| crystal | space group | case | functional | remark | result | experiment |
|---|---|---|---|---|---|---|
| MnCoB2 | Pmn21 | - | revPBE | - | net moment 0.47 μB/atom | Co0.5Mn0.5B (alloy, Pnma): saturation moment per atom 0.4245 μB (VSM) |
| orthorhombic GaIn2NAs2 | Imm2, No. 44 | - | PET-OMat-S (machine-learned potential) | - | shear modulus (Hill average) 30.99 GPa; Young's modulus (Hill average) 80.28 GPa | - |
| wurtzite boron nitride | - | +1.5% biaxial strain in the (0001) plane, other dimensions held | DFT (PBE) | - | energy relative to the unstrained cell 8.467 meV/atom; mean in-plane stress, positive in tension 14.61 GPa | - |
| LiAgCl2 | R-3m | -0.8% uniaxial strain along [1-100] | DFT (PBEsol) | - | mean transverse strain 0.284 % | - |
| orthorhombic tridymite (silicon dioxide) | C222_1, No. 20 | +2% biaxial strain in the (001) plane | DFT (PBE) | - | lattice constant a 5.135 Å; lattice constant b 9.080 Å; lattice constant c 8.415 Å; density 2.034 g/cm³; mean distance to the nearest neighbour 1.631 Å; shortest distance from O to its first shell of neighbours 1.625 Å | SiO2 (C2221): a = 5.034, b = 8.755, c = 8.212 Å (diffraction, on the paper's own axes); unstrained SiO2 (α-tridymite, C2221): density 2.26 g/cm³ |
| monoclinic Ru2GeSi | P2_1, No. 4 | - | DFT (PBE) | - | shortest distance from Ge to its first shell of neighbours 2.451 Å; longest distance from Ge to its first shell of neighbours 3.033 Å | - |
| tetragonal Sn2PbSrO6 | P4/mmm, No. 123 | - | DFT (PBE) | - | density 7.485 g/cm³; mean distance to the nearest neighbour 2.224 Å; lattice constant a 4.115 Å; lattice constant c 8.231 Å; mean distance from the Pb site to its 12 nearest neighbours 2.929 Å | - |
| orthorhombic NbTaO5 | Pmc2_1, No. 26 | +1.5% biaxial strain in the (010) plane | HSE06@PBE | - | calculated smallest direct gap 4.560 eV | - |
| monoclinic Ti3HfO8 | P2/m, No. 10 | - | GFN1-xTB (tight binding) | - | volume 9.8 Å³/atom | - |
| rhombohedral Hg2AsI | R3m, No. 160 | - | DFT (PBEsol) | - | lattice constant a 4.501 Å; lattice constant c 22.86 Å; density 7.490 g/cm³; mean distance to the nearest neighbour 2.675 Å; shortest distance from As to its first shell of neighbours 2.531 Å; longest distance from As to its first shell of neighbours 2.601 Å | - |
| Pd2TeSeS2 | - | 2D form, +2% biaxial strain in its plane | DFT (PBEsol) | doubtful: it includes the strain energy of another functional's geometry | energy relative to the unstrained cell 17.18 meV/atom | - |
| orthorhombic RhRu | Cmmm, No. 65 | - | DFT (PBEsol) | - | density 12.25 g/cm³; mean distance to the nearest neighbour 2.627 Å; lattice constant a 2.656 Å; lattice constant b 4.534 Å; lattice constant c 4.592 Å; mean distance from the Rh site to its 10 nearest neighbours 2.643 Å | - |
| Pd3Fe | Pm-3m | on the lattice of Ni3Fe | r2SCAN+rVV10 | - | net moment 1.08 μB/atom | unstrained Pd3Fe (Cu3Au type (L1_2), Pm-3m): saturation moment per atom 0.975 μB |
| cubic NiTl3F6 | Fm-3m, No. 225 | - | PBE+U | - | net moment 0.11 μB/atom | - |
| trigonal Mg2PI | P3m1, No. 156 | - | DFT (PBEsol) | without LO-TO splitting | top optical phonon 404 cm-1 | - |
| orthorhombic Ga4V2O9 | Pbam, No. 55 | - | PBE+U | - | net moment 0.27 μB/atom | - |